Calculated properties

1. NbW2 (P-3m1): PET-OMat-S (machine-learned potential) energy of formation -0.05 eV/atom
2. Li3Sb (Fm-3m), -0.8% uniaxial strain along [110]: PBEsol longitudinal speed of sound in a polycrystal 4.538 km/s, transverse speed of sound in a polycrystal 2.837 km/s, elastic Debye temperature 361.8 K
3. CdTe, +1.5% (111) biaxial strain: PET-OMat-S+D3(BJ) (machine-learned potential) volume 35.3 Å³/atom; vs expt.: unstrained CdTe (F-43m): volume = 34.01 Å³/atom (diffraction)
4. rock-salt PbSe (Fm-3m), -1% uniaxial strain along [001]: LDA volume 26.8 Å³/atom; vs expt.: unstrained PbSe (Fm-3m): volume = 28.71 Å³/atom (diffraction)
5. MgGeN2 (P3m1, no. 156): PBEsol bulk modulus 137 GPa
6. cubic Li2S, -1.2% (111) biaxial strain: PBEsol mean electron mass 0.39 m_e
7. Y2C (R-3m), -2% biaxial strain in the (0001) plane: r²SCAN computed band gap 0.00 eV; vs expt.: unstrained Y2C (R-3m): band gap = 0 eV (metallic, no gap)
8. hexagonal diamond Si (P63/mmc), at 8 GPa: SCC-DFTB (tight binding) computed band gap 2.03 eV; vs expt.: Si (4H, P63/mmc) at ambient pressure: optical gap = 1.2 eV (single crystal)
9. fluorite CaF2: r²SCAN computed smallest direct gap 8.267 eV; vs expt.: smallest direct gap = 12.1 eV (far-UV reflectance)
10. BaSr3Cl8 (Pm-3m, no. 221): PBEsol (remark: doubtful: the result may have an error that comes from the set-up or the analysis) mean electron mass 0.58 m_e
11. cubic Na2S, at a pressure of 6 GPa: PBEsol shear modulus (Hill average) 20.39 GPa, Young's modulus (Hill average) 54.29 GPa, elastic constant C11 79.47 GPa, elastic constant C12 40.76 GPa, elastic constant C44 21.11 GPa; vs expt.: Na2S (antifluorite, Fm-3m) at ambient pressure: C11 = 81.4 GPa, C12 = 33.4 GPa, C44 = 21.3 GPa
12. Al2AsP (P3m1, no. 156): PET-OMAD-S (machine-learned potential) (remark: without LO-TO splitting) top optical phonon 410 cm-1
13. AlB2-type VB2 (P6/mmm): r²SCAN volume 7.8 Å³/atom; vs expt.: volume = 7.93 Å³/atom (295 K, diffraction)
14. RbSnAs (P6_3mc, no. 186): PET-MAD-S 1.6 (machine-learned potential) bulk modulus 26 GPa
15. AlInP2 (P-4m2, no. 115): GW (G0W0 from PBE) computed band gap 2.08 eV; vs expt.: In0.5Al0.5P (zincblende random alloy, F-43m): smallest direct gap = 2.6 eV (film, low-temperature optical absorption)
16. B3 AlP, -4.5% (001) biaxial strain: GW (G0W0 from PBE) computed band gap 1.88 eV; vs expt.: unstrained AlP (zincblende, F-43m): band gap = 2.45 eV (298 K, indirect)
17. K4CdSb2 (R-3m, no. 166): PET-MAD-S 1.6 (machine-learned potential) shear modulus (Hill average) 5.22 GPa, Young's modulus (Hill average) 13.77 GPa, elastic constant C11 23.55 GPa, elastic constant C12 7.50 GPa, elastic constant C13 5.32 GPa, elastic constant C33 31.61 GPa
18. RbNa3Br4 (Pm-3m, no. 221): r2SCAN+D3(BJ) (remark: doubtful: it includes the strain energy of another functional's geometry) energy of mixing from NaBr and RbBr in the Fm-3m structure 91.69 meV/atom
19. In2GaN3 (Immm, no. 71): WC lowest optical phonon at the zone centre (negative if imaginary) -137.8 cm⁻¹
20. HfNbC2 (P4/mmm, no. 123): PET-MAD-S 1.6 (machine-learned potential) energy of formation -0.91 eV/atom
21. ScAlN2 (P4/mmm), +2.4% uniaxial strain along [110]: PBEsol mean electron mass 0.22 m_e
22. K4HBr3 (Pm-3m, no. 221): rSCAN (remark: doubtful: it includes the strain energy of another functional's geometry) energy of mixing from KBr and KH in the Fm-3m structure 39.65 meV/atom
23. defect chalcopyrite CdGa2Te4, keeping the CdIn2Te4 lattice: PBEsol mean distance to the nearest neighbour 2.704 Å, mean distance from the Ga site to its 4 nearest neighbours 2.679 Å
24. delafossite CuGaO2 (R-3m): BLYP shear modulus (Hill average) 53.39 GPa, Young's modulus (Hill average) 141.2 GPa, elastic constant C11 200.2 GPa, elastic constant C12 72.39 GPa, elastic constant C13 77.36 GPa
25. Cu3AlRh2O6 (C2/m, no. 12): PBEsol volume 11.0 Å³/atom
26. WVN2 (P-6m2, no. 187), keeping the TaVN2 lattice: r2SCAN+rVV10 density of states within about 0.2 eV of the Fermi level 0.498 states/eV per atom, mean Fermi velocity 4.359 10⁵ m/s
27. 2H-SnS2, +0.8% (0001) biaxial strain: PBE+D3(BJ) lattice constant a 3.697 Å, lattice constant c 5.741 Å, density 4.467 g/cm³, mean distance to the nearest neighbour 2.591 Å, shortest distance from S to its first shell of neighbours 2.591 Å, longest distance from S to its first shell of neighbours 2.591 Å; vs expt.: unstrained SnS2 (berndtite C6, P-3m1): a = 3.639, c = 5.868 Å; unstrained SnS2 (berndtite, P-3m1): density = 4.5 g/cm³ (synthetic)
28. zinc-blende BeSe (F-43m, no. 216), at a pressure of 12 GPa: GW (G0W0 from PBE) computed smallest direct gap 6.300 eV; vs expt.: BeSe (zincblende, F-43m) at ambient pressure: smallest direct gap = 5.5 eV (direct gap at zone centre)
29. Zn2SeTe (P-4m2, no. 115), ε_[001] = +1%, uniaxial: PBEsol mean electron mass 0.08 m_e
30. Ba2NH (R-3m, no. 166), -0.5% (0001) biaxial strain: PBEsol volume 23.1 Å³/atom; vs expt.: unstrained Ba2NH (R-3m): volume = 23.97 Å³/atom (293 K, diffraction)
31. TlCu2Se2 (I4/mmm): LDA energy of formation -0.22 eV/atom; vs expt.: formation enthalpy = -118.6 kJ/mol, or -0.2459 eV/atom (298 K, EMF of cells with a Cu+ solid electrolyte)
32. α-AlF3, +1.5% (0001) biaxial strain: BLYP (remark: doubtful) volume 12.5 Å³/atom; vs expt.: unstrained AlF3 (R-3c): volume = 10.92 Å³/atom (diffraction)